{"formula": "orthorhombic intermetallic LaTi15Ni8", "sg": "Imm2", "xc": "r2SCAN", "lattice parameter a [Å]": 8.015, "unit cell dimension b [Å]": 8.046, "unit-cell parameter c [Å]": 11.37}
{"formula": "orthorhombic K2Te3 (potassium telluride)", "sg": "Pnma", "xc": "r2SCAN", "lattice parameter a [Å]": 16.28, "unit cell dimension b [Å]": 10.17, "unit-cell parameter c [Å]": 4.691, "observed": "a = 15.952, b = 10.343, c = 4.645 Å (diffraction, on the paper's own axes)"}